Calculated properties

When ScGeTe3 [P-31m] is calculated with rVV10, the formation energy is -0.6 eV per atom. We ran r2SCAN on SrMgAu2Ge2 [P-3m1] and found that its volume is 21 Å³ per atom. We ran PBEsol on Cu2HgGeSe2Te2 [Fmm2] (-1.6% (010) biaxial strain) and found that its calculated band gap is 0.0 eV. When InGaAlBSb4 [I-4] is calculated with PBEsol, the lowest optical phonon at the zone centre (negative if imaginary) is 55.49 cm⁻¹. Experimentally, ZnIn2S4 (R3m) has a volume of 22.65 Å³/atom (diffraction). When rhombohedral ZIS [R3m] is calculated with rVV10, the volume is 24 Å³ per atom. When Cs2KInBr4 [P2/m] is calculated with HSE06, the calculated smallest direct gap is 3.972 eV. We ran PBEsol on Sr4PbTe5 [I4/m] and found that its elastic constant C13 is 9.96 GPa, its elastic constant C33 is 93.25 GPa, its elastic constant C44 is 13.42 GPa, its Poisson's ratio (Hill average) is 0.259, its longitudinal speed of sound in a polycrystal is 3.438 km/s and its transverse speed of sound in a polycrystal is 1.961 km/s. We ran PET-OMat-S (machine-learned potential) on mercury gallium selenide [P-42m] and found that its lowest optical phonon at the zone centre (negative if imaginary) is 38.83 cm⁻¹. We ran MACE-MPA-0+D3(BJ) (machine-learned potential) on YTlSe3 [R3m] and found that its elastic constant C44 is 10.46 GPa and its Poisson's ratio (Hill average) is 0.336. When RuO4 [C2/c] (at 1.5 GPa) is calculated with MACE-MPA-0+D3(BJ) (machine-learned potential), the volume is 15 Å³ per atom. We ran PET-OMat-S (machine-learned potential) on Ta2O5 [Pmmn] (-3% biaxial strain in the (001) plane) and found that its energy relative to the unstrained cell is 37.31 meV/atom and its mean in-plane stress, positive in tension is -13.72 GPa. When LaCu2Al3 [P6/mmm] is calculated with PET-OMat-S (machine-learned potential), the lowest optical phonon at the zone centre (negative if imaginary) is 112.6 cm⁻¹. We ran HSE06 on Cd3Hg2Se3Te2 [Cm] and found that its formation energy is -0.5 eV per atom. When Nb2CSi [Imm2] is calculated with PBEsol, the bulk modulus is 242 GPa. We ran MACE-MPA-0 (machine-learned potential) on W4VN5 [P-6m2] and found that its bulk modulus is 441 GPa. In experiments on InP (F-43m), the longitudinal speed of sound is 5.13 km/s, the transverse speed of sound is 3.1 km/s and the Debye temperature is 420 K. When indium(III) phosphide [P-6m2] is calculated with PBEsol, the longitudinal speed of sound in a polycrystal is 4.337 km/s, the transverse speed of sound in a polycrystal is 2.121 km/s and the elastic Debye temperature is 256.9 K. We ran PBEsol on BaPbSe2 [P4/mmm] and found that its lowest optical phonon at the zone centre (negative if imaginary) is -54.59 cm⁻¹. When unstrained GeBi4Te7 (P-3m1) is measured, the band gap is 0.21 eV (powder, temperature dependence of resistivity in the intrinsic region). When GeBi4Te7 [P-3m1] (-3% biaxial strain in the (0001) plane, other dimensions held) is calculated with optB86b-vdW, the calculated smallest direct gap is 0.565 eV. When AgCu3In2 [P3m1] is calculated with r2SCAN, the density is 8.825 g/cm³, the mean distance to the nearest neighbour is 2.647 Å, the lattice constant a is 2.985 Å, the lattice constant c is 12.88 Å and the mean distance from the In site to its 12 nearest neighbours is 2.913 Å. When ZrFeRhGa [F-43m] (at a pressure of 3 GPa) is calculated with r2SCAN, the volume is 14 Å³ per atom. When Ir6Cd3AlGa2 [Cmmm] is calculated with MS-B86bl (remark: doubtful: it includes the strain energy of another functional's geometry), the formation energy is -0.2 eV per atom. When NbIr2Al [Fm-3m] is calculated with PET-MAD-S 1.6 (machine-learned potential), the volume is 15 Å³ per atom. When CoRh2Au [I-4m2] is calculated with PBEsol (remark: without LO-TO splitting), the highest zone-center phonon is 223 cm⁻¹. We ran PBEsol on CsAgAsCl6 [C2] and found that its formation energy is -0.9 eV per atom. We ran HSE06 on Ga4Te3SSe2 [Cm] and found that its formation energy is -0.5 eV per atom. When AuCu2 [Immm] is calculated with r2SCAN, the mean distance to the nearest neighbour is 2.602 Å, the lattice constant a is 2.746 Å, the lattice constant b is 3.564 Å and the mean distance from the Cu site to its 12 nearest neighbours is 2.676 Å. When BaPtZnIn [R3m] (+1.5% uniaxial strain parallel to [0001]) is calculated with HSE12s+SOC, the density of states within about 0.2 eV of the Fermi level is 0.450 states/eV per atom and the mean Fermi velocity is 5.184 10⁵ m/s. When CaZrPt2 [P4/mmm] is calculated with r2SCAN, the volume is 20 Å³ per atom. We ran r2SCAN on MgCdHg2Se4 [Cm] and found that its lowest optical phonon at the zone centre (negative if imaginary) is 19.53 cm⁻¹. We ran PBEsol on BaRh2Ga [R-3m] and found that its density of states within about 0.2 eV of the Fermi level is 0.708 states/eV per atom, its mean Fermi velocity is 3.647 10⁵ m/s, its shear modulus (Hill average) is 27.60 GPa, its Young's modulus (Hill average) is 73.90 GPa, its elastic constant C11 is 180.4 GPa and its elastic constant C12 is 93.91 GPa. When ordered AlAs0.2Sb0.8 [R3m] (at a pressure of 0.5 GPa) is calculated with r2SCAN, the volume is 28 Å³ per atom. We ran r2SCAN on Co3Al2Ge2 [Immm] and found that its density of states within about 0.2 eV of the Fermi level is 0.413 states/eV per atom.